Computed values

compound  space group  system  theory  result  experiment
Cs2CoS2F  P-3m1  -  GW (G0W0 from r2SCAN)  computed widest gap near the Fermi level 1.721 eV; computed gap between filled and empty levels 1.721 eV  -
Ba2Nb2O7  Cmc21  niobium-site hafnium (Hf_Nb) (6-fold site), 1 in every 8 substituted  HSE06 hybrid DFT  computed widest gap near the Fermi level 1.777 eV; computed gap between filled and empty levels 1.766 eV; net spin moment of the cell 1 μB; largest spin moment on one atom 0.506 μB  -
GeBi4Te7  P-3m1  bismuth-site yttrium (Y_Bi) (site 2 of 2), 1 in every 16 substituted  HISS  computed widest gap near the Fermi level 1.252 eV; computed gap between filled and empty levels 1.252 eV  undoped GeBi4Te7 (layered, alternating Bi2Te3 quintuple and GeBi2Te4 septuple layers, PbBi4Te7 type, P-3m1): band gap = 0.17 eV (single crystal, 23 K, ARPES)
LaY2Lu3O9  Cm  neutral lanthanum self-interstitial (La_i), supercell size: 30 atoms  optB88-vdW  computed widest gap near the Fermi level 2.361 eV; computed gap between filled and empty levels 0.000 eV  -
KMgAuSe2  P2/c  -  vdW-DF-cx  computed widest gap near the Fermi level 2.050 eV; computed gap between filled and empty levels 2.050 eV  -
SiN2  Pa-3  -  HSE12  computed widest gap near the Fermi level 7.228 eV; computed gap between filled and empty levels 7.228 eV  -
CuInSiO4  Imma  silicon-site bismuth (Bi_Si), 1 in every 6 substituted  r2SCAN+D3(BJ)  computed widest gap near the Fermi level 0.343 eV; computed gap between filled and empty levels 0.041 eV  -
cubic rubidium hexaiodopalladate(IV)  -  rubidium-site cesium (Cs_Rb), 1 in every 8 substituted  r2SCANh  computed widest gap near the Fermi level 0.581 eV; computed gap between filled and empty levels 0.581 eV  -
ditin trioxide  C2/m  neutral tin vacancy (V_Sn) (3-fold site), supercell size: 30 atoms  HSE06+D3(BJ)  computed widest gap near the Fermi level 1.367 eV; computed gap between filled and empty levels 0.000 eV  -
ordered Rb0.5Li0.5Cl  P4/nmm  chlorine-site bromine (Br_Cl) (4-fold site), 12.5% Br substitution  vdW-DF-C09  computed widest gap near the Fermi level 4.453 eV; computed gap between filled and empty levels 4.453 eV  -
Cu4Ga3AlSe8  P1  -  M05  computed widest gap near the Fermi level 2.635 eV; computed gap between filled and empty levels 2.635 eV  -
La2CN3Cl  Cmmm  -  HSE06 hybrid DFT  computed widest gap near the Fermi level 2.760 eV; computed gap between filled and empty levels 2.760 eV  -